DFT results

According to LDA (VWN), BiSBr [P2_1/m, No. 11] has a calculated band gap of 1.38 eV. In experiments on BiSBr (Pnma), the band gap is 1.95 eV (experimental value quoted from Springer Materials).
At the HISS level, laitakarite (Bi4Se2S) shows a calculated band gap of 0.00 eV.
According to PBE0-1/3, LiThNSe [R-3m, No. 166] (+4.5% shear strain between [11-20] and [1-100]) has a calculated band gap of 4.06 eV.
According to HSE06, Ba2ScAgO4 [P4/mmm, No. 123] has a calculated band gap of 3.22 eV.
According to r2SCAN50, InGa5As3Sb3 [P3m1] (+1.6% biaxial strain in the (0001) plane) has a calculated band gap of 2.25 eV.
According to SCAN+rVV10, MgAu2Al [P4/mmm, No. 123] has a calculated band gap of 0.00 eV.
At the HSE06 level, Y3In [P4/mmm, No. 123] shows a calculated band gap of 0.00 eV.
According to LDA, CsScS2O8 [P-3m1, No. 164] has a calculated band gap of 4.27 eV.